Simulation summary

formula; symmetry; functional; a [angstrom]; b [angstrom]; unit-cell parameter c [angstrom]; measured
Ag2SO3; P21/c; r2SCAN meta-GGA; 4.602; 8.009; 10.27; a = 4.651, b = 7.891, c = 11.173 Å (diffraction, on the paper's own axes)